First-principles data

Pb3LaSe4 (Cmmm)
functional: WC
calculated band gap: 0.00 eV

MnAu2Ag6 (P-1), [100] axis strained uniaxially by -1%
functional: v2-sregTM
calculated band gap: 0.00 eV

YLu2TaO7 (Cmcm), +2.25% biaxial strain in the (001) plane, other dimensions held
functional: TPSS
calculated band gap: 3.59 eV

BaYLiS3 (P21/m)
functional: B1WC
calculated band gap: 2.67 eV

YZn2Ga2 (P4/nmm)
functional: r2SCAN meta-GGA
calculated band gap: 0.00 eV

Fe2P2O7 (P21/c)
functional: HSE06 hybrid DFT
calculated band gap: 3.91 eV

Cs2K2HgSb2 (R-3m)
functional: DD-RSH-CAM
calculated band gap: 1.77 eV

Pd3Cu3Au2 (Cmmm), -1% biaxial strain in the (001) plane
functional: DFT (PBEsol)
calculated band gap: 0.00 eV

Mg3Cu2Pb2P4 (P-3m1)
functional: HSE06 hybrid DFT
calculated band gap: 0.00 eV

Fe2Co3Ge (C2/m)
functional: PBEsol+DMFT
calculated band gap: 0.00 eV

CsSrBi (P4/nmm), under an applied pressure of 3 GPa
functional: DD-RSH-CAM
calculated band gap: 1.90 eV

zircon-type lutetium orthovanadate (I4_1/amd), ε = +1% along [110], all other strain components zero
functional: DD-PBE0
calculated band gap: 4.95 eV
expt.: unstrained LuVO4 (I41/amd): band gap = 3.79 eV (normal-incidence reflectance maximum)

AgAuZnGeTe4 (I-4)
functional: HSE06 hybrid DFT
calculated band gap: 0.00 eV

phosphorus (P) (R-3m)
functional: TASK
calculated band gap: 3.73 eV
expt.: P (black phosphorus, orthorhombic, Cmce): band gap = 0.34 eV (direct, bulk, approximate)

TaNiAgAl (F-43m)
functional: SCAN
calculated band gap: 0.00 eV

BaCu2P2 (I4/mmm)
functional: DFT (PBEsol)
calculated band gap: 0.00 eV

Hf4AlC2Se (P-6m2), (0001) in-plane biaxial strain of +1.5%, no out-of-plane cell relaxation
functional: r2SCAN meta-GGA
calculated band gap: 0.00 eV

AlGaSSe2 (P1)
functional: HSE06 hybrid DFT
calculated band gap: 2.98 eV

Ir2CdGa (Fm-3m)
functional: HSE06 hybrid DFT
calculated band gap: 0.00 eV

bismuth diselenide (BiSe2) (C2/m)
functional: HSEsol
calculated band gap: 1.17 eV

Zn3SnHg2S6 (P1), ε = -3.6% along [100], all other strain components zero
functional: HSE06 hybrid DFT
calculated band gap: 1.23 eV

tungsten digermanide (WGe2) (I4/mmm), (110)-plane biaxial strain: -1.2%
functional: HSE12s
calculated band gap: 0.00 eV

orthorhombic perovskite magnesium titanate
functional: HSE06 hybrid DFT
calculated band gap: 3.96 eV
expt.: MgTiO3 (geikielite, R-3): band gap = 3.7 eV

scrutinyite (lead dioxide), [100] axis strained uniaxially by -1.6%
functional: BEEF-vdW
calculated band gap: 0.00 eV
expt.: unstrained PbO2 (β, P42/mnm): optical gap = 1.7 eV